First-principles data

cubic boron arsenide (F-43m) / PET-OMAD-S (machine-learned potential) / mean atomic volume: 13.6 Å³/atom [experiment: volume = 13.63 Å³/atom (diffraction)]
Ba1 Ca1 Zn1 (I4mm) / rMS-RPBEl / mean atomic volume: 37.8 Å³/atom
α-cristobalite silicon dioxide / non-SCC DFTB (tight binding) / mean atomic volume: 13.5 Å³/atom [experiment: volume = 14.27 Å³/atom (296 K, diffraction)]
Rh9 Ta2 Zr1 (P-3m1), -2% [11-20] uniaxial strain / HSE03 / mean atomic volume: 14.4 Å³/atom